DFT results

## CdSe (Fm-3m)
PET-MAD-S 1.6 (machine-learned potential) results
cell volume per atom: 22.9 Å³/atom
observed: CdSe (P63mc): volume 28.05 Å³/atom (diffraction)

## Sc2AlN3 (I4/mmm), +2.4% biaxial strain in the (110) plane
GGA-PBE results
cell volume per atom: 11.0 Å³/atom

## B1 NaH, +2.4% axial strain along [001] at fixed cross-section
GGA-PBEsol results
energy relative to the unstrained structure: 0.961 meV atom⁻¹
stress along the uniaxial loading direction (positive for tension): 1.030 GPa

## La2 O3 (P6/mmm), initial symmetry P6̄2m
r2SCANh+D4 results
calculated energy gap: 2.68 eV
observed: La2 O3 (P-3m1): band gap 5.5 eV (optical edge)